HgZnS2 (P3m1), +0.8% uniaxial strain along [0001]; PET-MAD-S 1.6 (machine-learned potential); volume: 22.7 Å³/atom
Ta3Nb3Si4 (Amm2, No. 38), (001)-plane biaxial strain: +0.8%; DFT-PBE; volume: 16.1 Å³/atom
CaF2 (Fm-3m); DFT (r2SCAN); volume: 13.4 Å³/atom; vs experimental value: volume = 13.50 Å³/atom (100 K, diffraction)
Fe3Co2Ni (Cmmm), -1% uniaxial strain along [010]; EAM (force field) (remark: doubtful: it relaxed to a cell whose proportions differ from the given one's by over 8%); volume: 11.4 Å³/atom
AuCuPb4Sn4 (C2, No. 5), (001)-plane biaxial strain: +1%; PET-OMat-S (machine-learned potential); volume: 27.8 Å³/atom
zincblende SiGe (F-43m, No. 216); PET-MAD-S 1.6 (machine-learned potential); volume: 21.4 Å³/atom
HfSiO4 (C2, No. 5); DFT-PBE; volume: 23.1 Å³/atom; vs experimental value: HfSiO4 (I41/amd): volume = 10.73 Å³/atom (diffraction)
B2 NiMn (Pm-3m), at 10 GPa; PET-OMat-S (machine-learned potential); volume: 11.9 Å³/atom; vs experimental value: NiMn (Pm-3m) at ambient pressure: volume = 13.23 Å³/atom (diffraction)
SnGeSi2O8 (P2/m, No. 10), +3% [010] uniaxial strain; DFT-PBE; volume: 9.6 Å³/atom
BaFe2PAs (I4mm, No. 107), +1.2% [110] uniaxial strain; DFT (r2SCAN); volume: 18.7 Å³/atom
Li2ZnTiO4 (P-6m2); PET-OMat-S (machine-learned potential); volume: 10.8 Å³/atom
Mo2W3N5 (P-6m2); PET-OMat-S (machine-learned potential); volume: 10.3 Å³/atom
ZnSiSe3 (Cm, No. 8), 1.5 GPa; rVV10; volume: 23.4 Å³/atom
D019 V3Sn (P6_3/mmc, No. 194); DFT (r2SCAN); volume: 15.4 Å³/atom; vs experimental value: volume = 15.99 Å³/atom (diffraction)
K3CoO3 (C2/m, No. 12); PBE+U; volume: 18.3 Å³/atom
Zn4S3Se (Pm); Stillinger-Weber (force field); volume: 20.7 Å³/atom
fcc Ca (Fm-3m); MEAM (force field); volume: 43.4 Å³/atom; vs experimental value: volume = 43.93 Å³/atom (298 K, diffraction)
delafossite ScAgO2 (R-3m); DFT-PBEsol; volume: 13.6 Å³/atom
In2NP (P3m1, No. 156); PET-MAD-S 1.6 (machine-learned potential); volume: 20.3 Å³/atom
KScHf2O6 (Pmm2, No. 25); MACE-MPA-0 (machine-learned potential); volume: 14.5 Å³/atom
NiCu4 (R-3m, No. 166), -1.2% [0001] uniaxial strain; DFT-PBEsol; volume: 11.0 Å³/atom
cubic ScN; DFT-PBE; volume: 11.5 Å³/atom; vs experimental value: volume = 10.94 Å³/atom (diffraction)
K2Mn2CoO4 (C2/c, No. 15); PBE+U; volume: 16.0 Å³/atom
Sn2GeTe3 (P-3m1, No. 164), (11-20)-plane biaxial strain: -2%; DFT-PBE; volume: 30.2 Å³/atom